Computed values

MACE-MPA-0 (machine-learned potential) run on In5GaSb6 (C222), +3% (010) biaxial strain finished: V/N = 36 Å³/atom
r²SCAN run on Ag2GeSiTe4 (Ama2) finished: V/N = 32 Å³/atom
GFN1-xTB (tight binding) run on Pt7Cu (Fm-3m), external pressure of 10 GPa finished: V/N = 16 Å³/atom; vs experimental value: Pt7Cu (Fm-3m) at ambient pressure: volume 14.77 Å³/atom (diffraction)
GGA-PBEsol run on CaScAu (P-62m) finished: V/N = 24 Å³/atom
GGA-PBEsol run on Sc2GeSe4 (P-1) finished: V/N = 23 Å³/atom
Stillinger-Weber (force field) run on Hg5ZnS2Te4 (P3m1) finished: V/N = 30 Å³/atom
GGA-PBEsol run on MgTl2HfTe4 (P42/mcm) finished: V/N = 30 Å³/atom
GGA-PBEsol run on Ag5Al4 (P-1), -1.5% uniaxial deformation along [001] finished: V/N = 16 Å³/atom
r²SCAN run on Ba3In2O6 (I4/mmm), -0.8% (001) biaxial strain finished: V/N = 17 Å³/atom; vs experimental value: unstrained Ba3In2O6 (I4/mmm): volume 17.29 Å³/atom (diffraction)
SevenNet-0 (machine-learned potential) run on Zr2PdNi3In2 (P-4m2) (remark: doubtful: it relaxed to a cell whose proportions differ from the given one's by over 8%) finished: V/N = 16 Å³/atom
r²SCAN run on LaPtPb2Si (I4mm) finished: V/N = 25 Å³/atom
GGA-PBEsol run on GdH3 (P63/mmc), +2% (0001) biaxial strain finished: V/N = 10 Å³/atom; vs experimental value: unstrained GdH3 (P-3c1): volume 10.13 Å³/atom (diffraction)
GGA-PBEsol run on FePtNi3 (Imm2) finished: V/N = 12 Å³/atom
GGA-PBEsol run on Au5Al3 (P4/mmm) finished: V/N = 16 Å³/atom
GFN1-xTB (tight binding) run on Si5C3 (P-4m2) finished: V/N = 14 Å³/atom
PET-OMat-S (machine-learned potential) run on Ga3Al4BN8 (P3m1) finished: V/N = 11 Å³/atom
GGA-PBEsol run on CoIrSb2O8 (P-1), +0.75% (010) biaxial strain finished: V/N = 11 Å³/atom
GGA-PBEsol run on Co2Cu3NiAl6 (Pm), +1.5% uniaxial deformation along [001] finished: V/N = 12 Å³/atom
r²SCAN+rVV10 run on NbWSe5 (P21/m) finished: V/N = 22 Å³/atom
MACE-MPA-0 (machine-learned potential) run on RbRuSe2 (C2/c), at 1.5 GPa finished: V/N = 27 Å³/atom
SevenNet-l3i5 (machine-learned potential) run on orthorhombic LuGaO3 finished: V/N = 11 Å³/atom
MACE-MPA-0 (machine-learned potential) run on CaRuO4 (I41/amd), -2% (001) biaxial strain finished: V/N = 15 Å³/atom
r²SCAN-L run on ZnCN2 (P63/mmc) finished: V/N = 11 Å³/atom; vs experimental value: ZnCN2 (I-42d): volume 13.16 Å³/atom (293 K, diffraction)
HSE run on Ca2HfTiO6 (I4/m), external pressure of 6 GPa finished: V/N = 12 Å³/atom